DFT results

## SnPbCd<sub>2</sub>Zn<sub>4</sub>Te<sub>8</sub> (#6), biaxially strained by +2.4% in the (010) plane
DFT-PBE results
calculated smallest direct gap: 1.294 eV

## Pt<sub>3</sub>Zn (#221), at the lattice parameters of Pt<sub>3</sub>Sn
CHGNet 0.3.0 (machine-learned potential) results
bulk modulus: 164 GPa

## BaSnO<sub>3</sub> (#194)
PET-OMat-S (machine-learned potential) results
volume: 17.1 Å³ per atom
expt.: BaSnO3 (Pm-3m): volume 13.87 Å³/atom (diffraction)

## CoBr<sub>2</sub>, nanosheet, uniaxial ε = +0.8% along the shortest lattice translation
WC results
density of states within about 0.2 eV of the Fermi level: 1.649 states/eV per atom
spin polarisation near the Fermi level: -84.30 %
largest spin moment on one atom: 2.388 μB

## Au<sub>2</sub>CuSn<sub>3</sub> (#8), biaxially strained by -3% in the (010) plane
PBEsol+D3(BJ) results
density of states within about 0.4 eV of the Fermi level: 0.364 states/eV per atom

## HfSiGe<sub>2</sub> (#156)
DFT-PBE results
volume: 25.2 Å³ per atom

## ordered AlP<sub>0.5</sub>As<sub>0.5</sub> (#160), biaxially strained by -1% in the (0001) plane
SevenNet-l3i5 (machine-learned potential) results
energy relative to the unstrained cell: 2.398 meV/atom
mean in-plane stress, positive in tension: -1.747 GPa

## ordered Sn<sub>0.25</sub>Si<sub>0.75</sub> (#156), +2.4% [1-100] uniaxial strain
PET-MAD-S 1.6 (machine-learned potential) results
remark: without LO-TO splitting
top optical phonon: 465 cm⁻¹